Benchmark for benavidesite (Pb4MnSb6S14)

Volume
- calculated, r2SCAN: 25.28 Å³/atom
- lab: 24.42 Å³/atom (diffraction)

Density
- calculated, r2SCAN: 5.42 g/cm³
- lab: 5.612 g/cm³ (monoclinic, calculated from X-ray cell)